Simulation summary

## monoclinic CoK$_{2}$O$_{2}$ [#14]
HSE06 results
electronic permittivity: 2.84
refractive index: 1.69
birefringence: 0.114
reflectance below the gap: 0.065
electronic polarisability: 8.66 Å³ per formula unit

## monoclinic MgNa$_{2}$SiO$_{4}$ [#7]
r2SCAN results
electronic permittivity: 2.41
ionic permittivity: 2.84
refractive index: 1.55
birefringence: 0.011
reflectance below the gap: 0.047
electronic polarisability: 7.70 Å³ per formula unit
experiment: MgNa2SiO4 (isometric): refractive index = 1.523 (at 589 nm)

## cubic Zn$_{3}$HgS$_{4}$ [#215]
r2SCAN results
electronic permittivity: 6.12
ionic permittivity: 4.63
refractive index: 2.47
birefringence: 0.000
reflectance below the gap: 0.180
electronic polarisability: 25.3 Å³ per formula unit

## orthorhombic NbAlO$_{4}$ [#60]
r2SCAN results
electronic permittivity: 5.02
ionic permittivity: 72.9
refractive index: 2.24
birefringence: 0.179
reflectance below the gap: 0.147
electronic polarisability: 8.23 Å³ per formula unit

## Li3TaO4 [Pmn21]
HSE06 results
electronic permittivity: 2.90
refractive index: 1.70
birefringence: 0.053
reflectance below the gap: 0.067
electronic polarisability: 8.26 Å³ per formula unit

## cubic GaIn$_{3}$O$_{6}$ [#206]
r2SCAN results
electronic permittivity: 4.28
ionic permittivity: 6.92
refractive index: 2.07
birefringence: 0.000
reflectance below the gap: 0.121
electronic polarisability: 15.3 Å³ per formula unit

## orthorhombic perovskite CuSeO$_{3}$
HSE06 results
electronic permittivity: 4.26
refractive index: 2.06
birefringence: 0.168
reflectance below the gap: 0.120
electronic polarisability: 7.32 Å³ per formula unit

## BiF6K [#206]
HSE06 results
electronic permittivity: 2.03
refractive index: 1.43
birefringence: 0.000
reflectance below the gap: 0.031
electronic polarisability: 8.40 Å³ per formula unit

## triclinic BiSrBaSbO$_{6}$ [#2]
r2SCAN results
electronic permittivity: 4.77
ionic permittivity: 23.2
refractive index: 2.18
birefringence: 0.031
reflectance below the gap: 0.138
electronic polarisability: 20.3 Å³ per formula unit

## monoclinic Cd$_{2}$Si$_{2}$As$_{3}$P [#5]
HSE06 results
electronic permittivity: 10.2
refractive index: 3.19
birefringence: 0.034
reflectance below the gap: 0.273
electronic polarisability: 33.4 Å³ per formula unit

## (NH4)2NaGaF6 [Fm-3m]
r2SCAN results
remark: has imaginary modes
electronic permittivity: 2.08
refractive index: 1.44
birefringence: 0.000
reflectance below the gap: 0.033
electronic polarisability: 9.59 Å³ per formula unit
highest polar longitudinal frequency: 3522 cm-1

## hexagonal CrN [#194]
HSE06 results
electronic permittivity: 11.2
refractive index: 3.35
birefringence: 0.579
reflectance below the gap: 0.292
electronic polarisability: 3.26 Å³ per formula unit
experiment: CrN (Fm-3m): electronic permittivity = 15 (film, 300 K, far-infrared ellipsometry), refractive index = 1.6 (film, at 248 nm)

## rhombohedral Ga$_{4}$NiMgO$_{8}$ [#160]
HSE06 results
electronic permittivity: 3.62
refractive index: 1.90
birefringence: 0.001
reflectance below the gap: 0.097
electronic polarisability: 16.0 Å³ per formula unit

## CaIn2TiO6 [R3]
r2SCAN results
electronic permittivity: 4.55
ionic permittivity: 12.4
refractive index: 2.13
birefringence: 0.079
reflectance below the gap: 0.131
electronic polarisability: 16.1 Å³ per formula unit

## tetragonal SrHI [#129]
HSE06 results
electronic permittivity: 4.02
refractive index: 2.01
birefringence: 0.003
reflectance below the gap: 0.112
electronic polarisability: 9.30 Å³ per formula unit

## Ag5SbS4 [Cmc21]
r2SCAN results
electronic permittivity: 8.71
ionic permittivity: 8.28
refractive index: 2.95
birefringence: 0.089
reflectance below the gap: 0.244
electronic polarisability: 36.5 Å³ per formula unit